Calculated properties

crystal; symmetry; system; theory; remark; result; experiment
kagome CsTi3Bi5; -; -; BLYP; -; "polycrystalline shear modulus G 8.29 GPa; polycrystalline Young's modulus E 21.6 GPa; ν_iso 0.305; single-crystal elastic constant C11 56.9 GPa; single-crystal elastic constant C12 25.9 GPa; single-crystal elastic constant C13 7.2 GPa"; -
cerussite (lead carbonate); Pnma; -; rVV10; -; "length of lattice vector a 6.143 Å; unit-cell parameter b 5.235 Å; c 8.586 Å"; a = 5.19 Å (oP20, on the paper's own axes)
Eu3Fe5O12; Ia-3d; -; PBE0; -; calculated minimum direct band gap 3.76 eV; -
La4Cu6MnS10; P-1; -; PBE0; -; calculated band gap 3.24 eV; -
BaLa2ZnO5; I4/mcm; -; BLYP; -; "length of lattice vector a 7.040 Å; c 11.855 Å"; a = 6.91, c = 11.598 Å (tetragonal, x-ray powder Rietveld refinement)
CaCuP2O7; P21/c; -; revPBE+D3; -; formation energy per atom -2.11 eV atom⁻¹; -
C14 NbMn2; -; -; revPBE; in its own antiferromagnetic order; net magnetic moment μ 0.00 Bohr magnetons per atom; -
cubic Laves phase SmRh2; -; -; rev-vdW-DF2; -; length of lattice vector a 7.554 Å; a = 7.505 Å (diffraction)
SrBi2Nb2O9; Cmc21; -; r²SCAN0; -; "length of lattice vector a 24.850 Å; unit-cell parameter b 5.540 Å; c 5.566 Å"; a = 25, b = 5.506, c = 5.506 Å (diffraction, on the paper's own axes)
chalcopyrite zinc silicon phosphide; -; -; r²SCAN+D3; -; calculated band gap 1.52 eV; band gap = 2.07 eV (chalcopyrite)
hexagonal lithium iodate; -; -; r²SCAN+rVV10; -; static dielectric constant 7.8; static permittivity = 6.6 (for longitudinal-wave transducer element)
Gd3Ga5O12 garnet; -; -; HSE06+D3; -; bulk modulus B 181 GPa; bulk modulus = 172 GPa (garnet, single crystal, 298 K, from single-crystal stiffnesses)
cubic niobium-tin; -; -; vdW-DF-cx; -; bulk modulus B 177 GPa; bulk modulus = 154 GPa (300 K)
α-TiPd; -; -; revTPSS; -; formation energy per atom -0.54 eV atom⁻¹; -
dioptase (CuSiO3·H2O); -; -; vdW-DF-cx; in its own antiferromagnetic order; net magnetic moment μ 0.00 Bohr magnetons per atom; -
312 MAX phase Ti3GeC2; -; -; r²SCAN+rVV10; without LO-TO splitting; highest Γ-point phonon frequency 681 1/cm; highest zone-centre phonon = 664 cm⁻¹ (highest Raman-active mode, A1g, Raman spectroscopy)
Na2Be4(B2O5)(BO3)2; P1; on the r2SCAN structure; HSE06 with spin-orbit coupling; -; calculated band gap 6.86 eV; -
aluminum bromide (AlBr3); P21/c; -; HSEsol; it relaxed far from the starting structure; "length of lattice vector a 7.323 Å; unit-cell parameter b 10.192 Å; c 8.617 Å; β 94.54 °"; -
YBCO-124 (Ba2YCu4O8); -; -; HSEsol, Reuss's bound, as under hydrostatic pressure; -; bulk modulus B 118 GPa; bulk modulus = 120 GPa (adiabatic)
C15 LuFe2; Fd-3m; -; GGA-PBEsol; -; formation energy per atom -0.16 eV atom⁻¹; -
lithium trivanadate (LiV3O8); P21/m; -; PBE0; -; "length of lattice vector a 6.775 Å; unit-cell parameter b 3.542 Å; c 11.753 Å; β 105.10 °"; -
hexagonal yttrium orthoaluminate; P63/mmc; -; GGA-PBE; -; formation energy per atom -3.22 eV atom⁻¹; YAlO3 (perovskite, Pnma): formation enthalpy = -1813.4 kJ/mol (298 K)
chalcopyrite manganese germanium diarsenide; -; -; revTPSS; -; atomic volume 23.0 Å³/atom; -
AuCu3-type TmIn3; -; -; HSE; -; atomic volume 24.2 Å³/atom; volume = 23.72 Å³/atom (diffraction)